Benchmark for RbInI4 (R3c)

Volume. Calculations give 45.5 Å³/atom with r2SCAN+rVV10. Measurements give 47.20 Å³/atom (diffraction).